Calculated properties

- Sr2AlTaO6 [C2/m, monoclinic]: MACE-MPA-0 (machine-learned potential) E_f -3.23 eV atom⁻¹
- HfSiO4 [F-43m, cubic]: LAK atomic volume 22.9 A^3/atom [measured: HfSiO4 (I41/amd): volume 10.73 Å³/atom (diffraction)]
- rhombohedral Bi: rSCAN atomic volume 36.9 A^3/atom [measured: volume 34.99 Å³/atom (4 K, diffraction)]
- Zr3Nb2Cr3N8 [Pm, monoclinic]: PBEsol net magnetic moment μ 0.40 Bohr magnetons per atom
- ordered Sc0.5In0.5N [P3m1, trigonal]: LDA (remark: doubtful) hole conductivity effective mass (directional harmonic mean) 0.629 m_e
- SiGe5P8 [Pm], at 3 GPa: HSE06 calculated minimum direct band gap 0.448 eV
- Pd2AgBi [Fm-3m]: PET-OMAD-S (machine-learned potential) atomic volume 17.6 A^3/atom
- LaYTe6 [Amm2, orthorhombic], biaxially strained by +0.5% in the (001) plane: PBE+D3(BJ) atomic volume 30.3 A^3/atom
- RuNiGe2 [Pmc2_1, orthorhombic]: r2SCAN lattice parameter along the a axis 3.161 Å, unit cell dimension b 6.194 Å, unit-cell edge length c 5.723 Å, crystal density 9.041 g/cm³, nearest-neighbor distance averaged over all atoms 2.389 Å, shortest center-to-vertex distance in the Ni coordination polyhedron 2.363 Å
- CSi5 [P-6m2]: LDA calculated band gap 0.00 eV
- Y2GeSiO7 [Cm, monoclinic]: WC average electron effective mass 0.47 m_e
- 1T-HfS2 [P-3m1], +1.12% shear strain between [1-100] and [11-20]: optB88-vdW (remark: without LO-TO splitting) highest phonon wavenumber at q = 0 (without LO–TO splitting) 327 cm^-1 [measured: unstrained HfS2 (1T, P-3m1): highest zone-centre phonon 337.4 cm⁻¹ (single crystal, 300 K, Raman scattering)]
- Ti2Sn2S5Te3 [Pm], +2.4% biaxial strain in the (001) plane, other dimensions held: PBE+D3(BJ) density of electronic states g(E) within roughly 0.4 eV on either side of the Fermi level 0.382 states/eV per atom, energy relative to the unstrained structure 9.968 meV per atom, mean in-plane stress σ∥ (positive = tensile) 2.779 GPa
- GeSnSi4N8 [P1, triclinic], uniaxial ε_[100] = +2.4%, ε⊥ = 0: SevenNet-l3i5 (machine-learned potential) energy relative to the unstrained structure 7.701 meV per atom, uniaxial normal stress (compression negative) 9.154 GPa
- Rb [Im-3m]: PBE+D4 calculated band gap 0.00 eV [measured: band gap 0 eV (a metal, no gap)]
- ordered HfSi0.75Ge0.25 [P2/m, monoclinic]: PBEsol crystal density 10.45 g/cm³, nearest-neighbor distance averaged over all atoms 2.703 Å, lattice parameter along the a axis 4.713 Å, unit cell dimension b 3.872 Å, unit-cell edge length c 7.602 Å, conventional-cell β 93.98 degrees